{"compound": "MnPa₂SeS₄", "space_group": "C2/m, #12", "method": "DFT-r2SCAN", "net magnetic moment [μB/atom]": 0.0}
{"compound": "Li₃Mg₂UO₆", "space_group": "C2/m, #12", "method": "r2SCAN+U", "net magnetic moment [μB/atom]": 0.1}
{"compound": "HfVFe", "space_group": "Imma, #74", "method": "DFT-r2SCAN", "net magnetic moment [μB/atom]": 0.2}
{"compound": "NiInS₂", "space_group": "Cc, #9", "method": "DFT-r2SCAN", "net magnetic moment [μB/atom]": 0.2}
{"compound": "GdCoGa2", "space_group": "Cmmm", "method": "DFT-r2SCAN", "net magnetic moment [μB/atom]": 0.0}
{"compound": "Ba₂Cu₂NpSe₅", "space_group": "C2/m, #12", "method": "r2SCAN+rVV10", "net magnetic moment [μB/atom]": 0.0}
{"compound": "Ti₅Sb", "space_group": "Cmmm, #65", "method": "DFT-r2SCAN", "net magnetic moment [μB/atom]": 0.0}
{"compound": "V₂MnCo₃Ga₂", "space_group": "Pn-3m, #224", "method": "DFT-r2SCAN", "net magnetic moment [μB/atom]": 0.2}
{"compound": "Ac₄CoCl₅", "space_group": "Immm, #71", "method": "r2SCAN+rVV10", "net magnetic moment [μB/atom]": 0.0}
{"compound": "Cr₄Rh₃Ir₂", "space_group": "C2/m, #12", "method": "DFT-r2SCAN", "net magnetic moment [μB/atom]": 0.0}
{"compound": "NbMn4Ni15", "space_group": "P4/mmm", "method": "DFT-r2SCAN", "net magnetic moment [μB/atom]": 1.1}
{"compound": "Cr3Ir7", "space_group": "C2/m", "method": "DFT-r2SCAN", "net magnetic moment [μB/atom]": 0.0}
{"compound": "Sc₃Zr", "space_group": "Pmm2, #25", "method": "DFT-r2SCAN", "net magnetic moment [μB/atom]": 0.0}
{"compound": "melilite-type Eu₂Be₂SiO₇", "method": "DFT-r2SCAN", "net magnetic moment [μB/atom]": 1.0}
{"compound": "NbFeNi₂", "space_group": "I4/mmm, #139", "method": "DFT-r2SCAN", "net magnetic moment [μB/atom]": 0.6}
{"compound": "LaCo₂As₂", "space_group": "P4/nmm, #129", "method": "DFT-r2SCAN", "net magnetic moment [μB/atom]": 0.2, "measured": "LaCo2As2 (I4/mmm): net moment = 0.176 μB/atom (with 1.98 Co atoms per formula unit, at 10 K, from the magnetisation in a field, on a polycrystal)"}
{"compound": "La₂Mg₄FePt", "space_group": "Amm2, #38", "method": "DFT-r2SCAN", "net magnetic moment [μB/atom]": 0.3}
{"compound": "ZrFeC", "space_group": "P-62m", "method": "DFT-r2SCAN", "net magnetic moment [μB/atom]": 0.0}
{"compound": "CsCuCo₂Cl₈", "space_group": "R-3, #148", "method": "r2SCAN+U+rVV10", "net magnetic moment [μB/atom]": 0.3}
{"compound": "Ni₈Pd₆Cu", "space_group": "P-1, #2", "method": "DFT-r2SCAN", "net magnetic moment [μB/atom]": 0.5}
{"compound": "Rb3CaCe2Se6", "space_group": "C2/m", "method": "r2SCAN+rVV10", "net magnetic moment [μB/atom]": 0.0}
{"compound": "K₂YCrSe₄", "space_group": "P2/m, #10", "method": "r2SCAN+rVV10", "net magnetic moment [μB/atom]": 0.0}
{"compound": "CrMn₂CuN", "space_group": "P-4m2, #115", "method": "DFT-r2SCAN", "net magnetic moment [μB/atom]": 0.0}
{"compound": "ordered Cs₁.₅K₀.₅O₃", "space_group": "R-3c, #167", "method": "DFT-r2SCAN", "net magnetic moment [μB/atom]": 0.2}